DFT results

Q: What does PBE give for Fe2NiCu (space group Cm)?
A: The magnetization M is 1.35 μB per atom.

When SnO2 (phase not stated) is measured, the band gap is 3.6 eV (macroscopic bulk).
Q: What does r2SCAN give for hexagonal SnO$_{2}$ (tin oxide) (space group P6$_{2}$22)?
A: The calculated bandgap energy is 2.38 eV.

When unstrained MgO (rock-salt, Fm-3m) is measured, the band gap is 7.8 eV (approximate).
Q: What does GW (G₀W₀@LDA) give for cubic MgO (magnesium oxide) (space group Fm$\bar{3}$m) (ε = +3% along [111], all other strain components zero)?
A: The calculated bandgap energy is 7.06 eV.

Task: estimate the PBEsol result for monoclinic SnGeS$_{2}$ (space group Cm).
Answer: V/N 21.3 Å³/atom

Task: estimate the PBE result for rhombohedral HfTa$_{2}$WC$_{4}$ (hafnium tantalum tungsten carbide) (space group R3m).
Answer: calculated bandgap energy 0.00 eV

Task: estimate the PBEsol result for BaCaTi2O6 (space group P4/mmm).
Answer: V/N 11.9 Å³/atom

Task: estimate the HSE06 result for a sheet of C (-0.5% biaxial strain in its plane) (remark: doubtful).
Answer: electron work function 4.22 eV

Q: What does PBEsol give for monoclinic SnSi$_{5}$Ge$_{5}$C (space group Pm) (uniaxial strain ∥ [100]: +1%)?
A: The longest Sn bond length in the first coordination shell is 2.222 Å and the mean transverse strain ε$_{trans}$ is -0.256 %.

Experimentally, Al0.5Ga1.5O3 (alloy, monoclinic beta, C2/m) has a band gap of 5.15 eV (film, XPS energy loss onset).
Q: What does AM05 give for Ga3AlO6 (space group Cm) (at 8 GPa)?
A: The calculated bandgap energy is 2.79 eV.

Task: estimate the PBE result for cubic Ga$_{3}$AlN$_{4}$ (gallium aluminum nitride) (space group P$\bar{4}$3m) (uniaxial strain ∥ [111]: -0.5%).
Answer: total energy per atom referenced to zero strain 0.341 meV per atom and σ (uniaxial, tension positive) -1.779 GPa

Q: What does HSE06 give for 1T-TiS$_{2}$ ((0001) in-plane biaxial strain of +2%)?
A: The calculated E$_{g}$ (direct) is 1.023 eV.

Task: estimate the HSE06 result for a freestanding sheet of Ga$_{2}$TeSe (biaxial in-plane strain ε = +1%).
Answer: calculated E$_{g}$ (direct) 1.973 eV

Q: What does PBE give for tetragonal TiRuIrAl intermetallic (space group P4mm) (remark: without LO-TO splitting)?
A: The maximum zone-center phonon frequency (no LO-TO splitting) is 396 cm^-1.

Task: estimate the PBEsol result for Ca2FeH6 (space group Fm-3m) (on the lattice of Ca2OsH6).
Answer: Voigt-Reuss-Hill Poisson ratio ν$_{VRH}$ 0.162, isotropic aggregate V$_{P}$ 6.014 km/s, aggregate shear-wave velocity V$_{S}$ 3.820 km/s and Θ$_{D}$ (elastic) 577.7 K

Task: estimate the r2SCAN result for orthorhombic GeSi$_{2}$O$_{6}$ (space group C222) ((001) in-plane biaxial strain of +1.6%).
Answer: total energy per atom referenced to zero strain 2.888 meV per atom and mean biaxial stress (tension positive) 2.004 GPa

Q: What does PBE0+D3(BJ) give for rhombohedral Ti$_{3}$Cu$_{2}$TeP$_{6}$O$_{24}$ (space group R3) ((0001) in-plane biaxial strain of +3%)?
A: The calculated E$_{g}$ (direct) is 3.082 eV.

Q: What does r2SCAN give for V2H (space group I41/amd) (-2% biaxial strain in the (001) plane)?
A: The (001) out-of-plane strain is 1.354 %.

Q: What does PBE give for monoclinic Co$_{3}$NiSi$_{4}$ (cobalt nickel silicide) (space group P2$_{1}$) ((100) in-plane biaxial strain of +1.5%)?
A: The calculated bandgap energy is 0.00 eV.

Task: estimate the PBEsol result for Au3CuSn4 (space group P-3m1) (+2.4% uniaxial strain along [1-100]).
Answer: mean transverse strain ε$_{trans}$ -0.941 %

Experiment gives unstrained ZnPt (P4/mmm) a volume of 14.40 Å³/atom (diffraction).
Q: What does PBE give for L10 ZnPt ((001) in-plane biaxial strain of +1%)?
A: The V/N is 14.7 Å³/atom.

Task: estimate the optB88-vdW result for ScInGaN3 (space group Imm2) (+1.2% biaxial strain in the (001) plane).
Answer: calculated bandgap energy 1.06 eV

In experiments on WS2 (P63/mmc), the band gap is 1.3 eV (approximate).
Task: estimate the GW (G₀W₀@PBE) result for hexagonal WS$_{2}$ (tungsten sulfide) (space group P6$_{3}$/mmc).
Answer: calculated bandgap energy 1.38 eV

As measured, unstrained Se (P3221) has a smallest direct gap of 1.95 eV (at an unstated temperature).
Task: estimate the PBEsol result for trigonal Se (space group P3$_{1}$21) ((0001) in-plane biaxial strain of +3%).
Answer: calculated E$_{g}$ (direct) 0.732 eV

Q: What does HSE06@PBE give for a freestanding sheet of Ge$_{2}$SSe (biaxial in-plane strain ε = +2.4%)?
A: The E$_{vac}$ − E$_{CBM}$ is 3.28 eV.

Q: What does r2SCAN give for tetragonal RhCuAl$_{4}$ intermetallic (space group P4/mmm) (pressurized to 2.5 GPa)?
A: The a-axis length is 4.214 Å, the length of lattice vector c is 5.432 Å, the density is 4.724 g/cc, the average nearest-neighbor distance ⟨d$_{NN}$⟩ is 2.506 Å, the minimum first-shell distance around Rh is 2.508 Å and the longest Rh bond length in the first coordination shell is 2.716 Å.

Task: estimate the PBEsol result for TiTaC2 (space group P4/mmm) (on the lattice of ZrTaC2).
Answer: N(E) within ~0.2 eV of E$_{F}$ 0.335 states/eV per atom and ⟨v$_{F}$⟩ 6.330 10⁵ m/s

Task: estimate the PET-OMat-S (machine-learned potential) result for monoclinic ZnSnO$_{3}$ (zinc tin oxide) (space group C2/m) (uniaxial strain ∥ [010]: -2%).
Answer: V/N 12.7 Å³/atom

Q: What does LDA give for rhombohedral Zr$_{2}$CN (space group R$\bar{3}$m)?
A: The ΔE$_{f}$ is -1.75 eV per atom.

Task: estimate the PBE result for rhombohedral SbBPAs (space group R3m).
Answer: total DOS at the Fermi energy 0.190 states/eV per atom and ⟨v$_{F}$⟩ 6.217 10⁵ m/s

Task: estimate the PBE+D4 result for rhombohedral As$_{2}$SeTe$_{2}$ (space group R$\bar{3}$m).
Answer: ΔE$_{f}$ -0.08 eV per atom

Q: What does PET-OMAD-S (machine-learned potential) give for Ti3GeO8 (space group Pm) (+2% uniaxial strain along [010])?
A: The V/N is 16.4 Å³/atom.

Task: estimate the LDA result for orthorhombic SrTaNb$_{2}$O$_{6}$ (strontium tantalum niobium oxide) (space group Amm2) (uniaxial strain ∥ [001]: +1.6%).
Answer: N(E) within ~0.2 eV of E$_{F}$ 0.308 states/eV per atom, total energy per atom referenced to zero strain 2.602 meV per atom and σ (uniaxial, tension positive) 4.507 GPa